Simulation summary

We ran EAM (force field) on Fe2PtPdNi2 [P2/m] ([001], [010] shear strain component = +0.75%) and found that its strain energy per atom is 0.094 meV/atom and its τ is 0.320 GPa.

We ran GGA-PBE on HfC [Fm-3m] (same cell size and shape as TaC) and found that its Poisson's ratio (Voigt–Reuss–Hill average) is 0.237, its longitudinal sound velocity vl (polycrystalline) is 6.931 km/s, its transverse sound velocity vt of the polycrystalline aggregate is 4.067 km/s and its elastic Debye temperature θD is 599.4 K. Experiment gives unstrained HfC (NaCl type, Fm-3m) a Debye temperature of 552 K (from elastic constants). Experiment gives unstrained HfC (cubic, Fm-3m) a Poisson's ratio of 0.18.

We ran GGA-PBEsol on YCrAsS [P4/nmm] (same cell size and shape as LaCrAsS) and found that its average nearest-neighbor distance ⟨dNN⟩ is 2.588 angstrom and its average Y-site bond length (4 nearest neighbors) is 2.683 angstrom.

When orthorhombic La2Ti2O7 [Cmc21] (ε_[010] = -2.4%, uniaxial) is calculated with PET-OMat-S+D3(BJ) (machine-learned potential), the mean atomic volume is 12.5 Å³ per atom. Measurements on unstrained La2Ti2O7 (P21) find a volume of 12.65 Å³/atom (diffraction).

We ran TPSS on B2 MgAg [Pm-3m] ((001) in-plane biaxial strain of -1.5%) and found that its mean atomic volume is 17.9 Å³ per atom. Measurements on unstrained MgAg (Pm-3m) find a volume of 17.64 Å³/atom (diffraction).

We ran GGA-PBEsol on wurtzite InAs [P63mc] and found that its lowest ω_opt(Γ) (< 0 if imaginary) is 35.67 cm⁻¹.

When w-AlN is calculated with MEAM (force field), the elastic stiffness coefficient c44 is 69.19 GPa, the Poisson's ratio (Voigt–Reuss–Hill average) is 0.365, the Vickers hardness predicted by an empirical model is 10.60 GPa, the longitudinal sound velocity vl (polycrystalline) is 10.06 km/s, the transverse sound velocity vt of the polycrystalline aggregate is 4.640 km/s and the elastic Debye temperature θD is 712.1 K. When AlN (P63mc) is measured, the C44 is 120 GPa (wurtzite, 300 K), the Poisson's ratio is 0.25 (ceramic, hot-pressed), the Knoop hardness is 1200 kgf/mm² (wurtzite, 300 K), the longitudinal speed of sound is 11 km/s, the transverse speed of sound is 6333 m/s, or 6.333 km/s (wurtzite) and the Debye temperature is 1150 K (298 K).

When Ga4C [R-3m] is calculated with MACE-MPA-0 (machine-learned potential), the compression modulus is 40 GPa.

When ZrSi5N8 [I-4] is calculated with DFT-LDA (remark: doubtful: it includes the strain energy of another functional's geometry), the heat of formation is -1.28 eV per atom.

When Pb3Ge7 [R3m] is calculated with PET-OMAD-S (machine-learned potential), the modulus of rigidity (Hill average) is 19.93 GPa, the E_VRH is 52.41 GPa, the elastic stiffness coefficient c11 is 76.33 GPa, the elastic stiffness coefficient c12 is 34.67 GPa, the elastic stiffness coefficient c13 is 29.06 GPa and the elastic stiffness coefficient c33 is 86.05 GPa.

We ran HSE06@PBE on Sn2CO6 [C222] (at 12 GPa) and found that its calculated Eg^dir is 3.152 eV.

We ran GGA-PBEsol on Cs2SiF6 [Fm-3m] (at 5 GPa) and found that its calculated Eg^dir is 8.066 eV.

When TiRu2Al [P4/mmm] is calculated with WC, the mean density of states in a window of roughly ±0.2 eV centred on EF is 0.627 states/eV per atom and the average Fermi velocity is 3.874 10⁵ m/s.

When AgAu2 [I4/mmm] is calculated with GGA-PBEsol, the mass per unit volume is 16.32 g cm⁻³, the average nearest-neighbor distance ⟨dNN⟩ is 2.876 angstrom, the a-axis length is 2.886 angstrom, the unit-cell edge length c is 12.27 angstrom and the average Au-site bond length (12 nearest neighbors) is 2.892 angstrom.

We ran SevenNet-0 (machine-learned potential) on Li2PdPbO4 [I-4m2] (remark: without LO-TO splitting) and found that its highest-frequency Γ mode without LO–TO splitting is 378 cm⁻¹.

When CaCr4S8 [R-3m] (↑↓↑↓ spin stacking of (10-10) planes) is calculated with GGA-PBEsol, the calculated band gap is 0.00 eV.

When Zn5S3Se2 [Cm] (ε_[001] = +2%, uniaxial) is calculated with DFT-LDA, the electron effective mass m* is 0.12 m_e.

We ran DFT-LDA on In2GaN3 [Cc] (remark: doubtful: it includes the strain energy of another functional's geometry) and found that its heat of formation is -0.33 eV per atom.

When KNbO3 [Pm-3m] is calculated with WC (remark: doubtful: it includes the strain energy of another functional's geometry), the relative energy E_rel (reference: Amm2 structure) is 7.39 meV/atom.

We ran GGA-PBEsol on cubic perovskite BaMoO3 (at 2 GPa) and found that its a-axis length is 3.998 angstrom, its mass per unit volume is 7.309 g cm⁻³, its average nearest-neighbor distance ⟨dNN⟩ is 2.165 angstrom, its shortest Ba–neighbor distance in the first coordination shell is 2.827 angstrom, its maximum first-shell bond length around barium is 2.827 angstrom and its volume strain εV is -0.986 %. Measurements on BaMoO3 (cubic perovskite, Pm-3m) at ambient pressure find a = 4.04 Å and a density of 7.08 g/cm³ (theoretical density).

When Cs3ZnBr5 [I4/mcm] ((001) in-plane biaxial strain of -1.5%) is calculated with r²SCAN, the a-axis length is 9.527 angstrom, the unit-cell edge length c is 15.46 angstrom, the mass per unit volume is 4.089 g cm⁻³, the average nearest-neighbor distance ⟨dNN⟩ is 2.962 angstrom, the shortest Br–neighbor distance in the first coordination shell is 2.410 angstrom and the maximum first-shell bond length around bromine is 3.864 angstrom. In experiments on unstrained Cs3ZnBr5 (I4/mcm), a = 9.633, c = 15.141 Å (X-ray diffraction).

When BaCd2PAs [P4mm] is calculated with PET-OMat-S+D3(BJ) (machine-learned potential), the mean atomic volume is 29.5 Å³ per atom.

When GeSi3O8 [C2] (-2.25% (001) biaxial strain, out-of-plane dimension fixed) is calculated with GGA-PBE, the electron effective mass m* is 0.61 m_e.

We ran GGA-PBE on MgCd2ZnTe4 [I-4] (+0.5% biaxial strain in the (001) plane) and found that its electron effective mass m* is 0.09 m_e.